{"compound": "PdAl₂Se₄", "space_group": "P4̄2m", "method": "GGA-PBEsol", "B0 [GPa]": 42}
{"compound": "Pt2NiCuAl2", "space_group": "R3m", "system": "+6.75% shear strain between [1-100] and [11-20]", "method": "r²SCAN", "softest optical mode frequency at q = 0 (negative if unstable) [cm⁻¹]": 62.14}
{"compound": "Cs₂KZrOBr₅", "space_group": "I4mm", "method": "r2SCAN+rVV10", "formation energy [eV/atom]": -2.26}
{"compound": "Rb₃AsSe₄", "space_group": "I4̄3m", "method": "BEEF-vdW", "formation energy [eV/atom]": -0.84}
{"compound": "infinite-layer SrCuO₂", "space_group": "P4/mmm", "system": "uniaxial [100] strain of +2.25%, laterally clamped", "method": "PET-OMAD-S (machine-learned potential)", "remark": "without LO-TO splitting", "highest-frequency Γ mode without LO–TO splitting [cm⁻¹]": 500, "measured": "unstrained SrCuO2 (Cmcm): highest zone-centre phonon = 580 cm⁻¹ (single crystal, polarized far-infrared reflectivity fit)"}
{"compound": "MnCo", "space_group": "Pmma", "system": "pressure: 8 GPa", "method": "PET-OMAD-S (machine-learned potential)", "mean atomic volume [A^3/atom]": 9.7}
{"compound": "La₅YAu₄Li₂", "space_group": "I4mm", "method": "OFR2", "DOS within ~0.4 eV of EF [states/eV per atom]": 1.006}
{"compound": "Ti₃C₂N", "space_group": "I4/mmm", "system": "constrained to the Zr₃C₂N lattice", "method": "r2SCAN+rVV10+SOC", "DOS within ~0.2 eV of EF [states/eV per atom]": 0.346}
{"compound": "In4GaSb5", "space_group": "Imm2", "method": "HSE12s", "mean atomic volume [A^3/atom]": 33.7}
{"compound": "Cs3RbNa2As2", "space_group": "P3m1", "method": "SG4", "mean atomic volume [A^3/atom]": 38.4}
{"compound": "ordered KBr₀.₇₅Cl₀.₂₅", "space_group": "Imm2", "method": "GGA-PBEsol", "static k value": 4.1}
{"compound": "ordered Ta₀.₅Nb₀.₅P", "space_group": "Pmm2", "system": "under biaxial strain of -0.75% in the (010) plane", "method": "GGA-PBEsol", "remark": "without LO-TO splitting", "highest-frequency Γ mode without LO–TO splitting [cm⁻¹]": 406}
{"compound": "CoPt₂Ni", "space_group": "P2/m", "system": "+2.4% (001) biaxial strain, out-of-plane dimension fixed", "method": "HSE", "calculated band gap Eg [eV]": 0.00}
{"compound": "FeNi₂Ag", "space_group": "R3̄m", "method": "PBEsol+SOC", "magnetic moment per atom [μB/atom]": 0.97}
{"compound": "BaSr₂ZrAl₂O₉", "space_group": "P3̄m1", "system": "under biaxial strain of +1% in the (0001) plane", "method": "r²SCAN", "DOS within ~0.4 eV of EF [states/eV per atom]": 0.621, "energy relative to the unstrained structure [meV per atom]": 2.401, "average of the two in-plane principal stresses (tension taken as positive) [GPa]": 3.041}
{"compound": "calcium bismuthide", "space_group": "R3̄", "method": "r²SCAN", "mean atomic volume [A^3/atom]": 34.5}
{"compound": "CrAu₄", "space_group": "I4/m", "method": "HISS", "remark": "not the ground state", "magnetic moment per atom [μB/atom]": 0.89}
{"compound": "chalcopyrite lithium indium telluride", "system": "under biaxial strain of +0.8% in the (110) plane", "method": "B1WC", "calculated minimum direct band gap [eV]": 2.229, "measured": "unstrained LiInTe2 (tetragonal, I-42d): band gap = 1.5 eV (direct)"}
{"compound": "Hg₇Se₆Te", "space_group": "R3m", "system": "pressure: 1.5 GPa", "method": "GGA-PBEsol", "remark": "without LO-TO splitting", "highest-frequency Γ mode without LO–TO splitting [cm⁻¹]": 183}
{"compound": "TaNiAl", "space_group": "P6̄m2", "system": "constrained to the TaNiGa lattice", "method": "WC", "DOS within ~0.2 eV of EF [states/eV per atom]": 0.833, "⟨vF⟩ [10⁵ m/s]": 2.325, "maximum spin magnetic moment on a single atom [μ_B]": 0.001}
{"compound": "Pb2GeSi7", "space_group": "Imm2", "method": "WC", "calculated band gap Eg [eV]": 0.00}
{"compound": "SrMg₂Sb₂", "space_group": "I4/mmm", "method": "HSE", "highest zone-center phonon frequency of the computed cell [cm⁻¹]": 313.8}
{"compound": "CaTiCu2Ge", "space_group": "I-4m2", "method": "HISS", "DOS within ~0.2 eV of EF [states/eV per atom]": 0.285}
{"compound": "ScGaAlN₃", "space_group": "I4mm", "method": "HSE", "calculated minimum direct band gap [eV]": 1.979}
{"compound": "ordered Cs₀.₂₅Rb₀.₂₅K₀.₅CdAs", "space_group": "C2/m", "system": "[001] axis strained uniaxially by -1.2%", "method": "MACE-MPA-0 (machine-learned potential)", "mean atomic volume [A^3/atom]": 32.9}
{"compound": "Hf₂CrPd", "space_group": "Fm3̄m", "method": "HSE", "elastic modulus C44 [GPa]": 51.59, "νH": 0.314, "speed of sound (longitudinal, polycrystalline) [km/s]": 4.437, "shear sound speed (polycrystalline) [km/s]": 2.311, "Debye temperature ΘD from the average sound velocity [K]": 298.4}
{"compound": "Ga7P5As2", "space_group": "R3m", "method": "r2SCAN+rVV10", "calculated band gap Eg [eV]": 1.47}
{"compound": "LuScZnIn", "space_group": "I4/mmm", "system": "+1.5% biaxial strain in the (110) plane", "method": "PET-MAD-S 1.6 (machine-learned potential)", "energy relative to the unstrained structure [meV per atom]": 2.643, "average of the two in-plane principal stresses (tension taken as positive) [GPa]": 1.320}
{"compound": "LuSbI₆", "space_group": "C2", "method": "TM", "calculated band gap Eg [eV]": 2.48}
{"compound": "EuCoGe3", "space_group": "I4mm", "method": "SevenNet-l3i5 (machine-learned potential)", "remark": "without LO-TO splitting", "highest-frequency Γ mode without LO–TO splitting [cm⁻¹]": 291}
{"compound": "ordered BaSe₀.₅Te₀.₅", "space_group": "P4/mmm", "method": "WC", "remark": "doubtful: it includes the strain energy of another functional's geometry", "formation energy [eV/atom]": -1.89}
{"compound": "W2Co6Al3Cu", "space_group": "I4mm", "method": "GGA-PBEsol", "DOS within ~0.4 eV of EF [states/eV per atom]": 0.770, "G_Hill [GPa]": 124.6, "Young's modulus (Voigt–Reuss–Hill average) [GPa]": 316.6, "highest zone-center phonon frequency of the computed cell [cm⁻¹]": 423.2, "alloy formation enthalpy from the P4/mmm parent compounds WCo₃Al₂ and WCo₃Cu₂ [meV per atom]": -6.293, "νH": 0.270}